{"formula": "YBiV2O8", "sg": "I-4m2, No. 119", "case": "(100)-oriented surface, 7.2 Å thick layer", "xc": "HSE", "calculated smallest direct gap [eV]": 4.861, "lab value": "bulk Bi0.5Y0.5VO4 (alloy, I41/amd): band gap 2.7 eV (diffuse reflectance onset)"}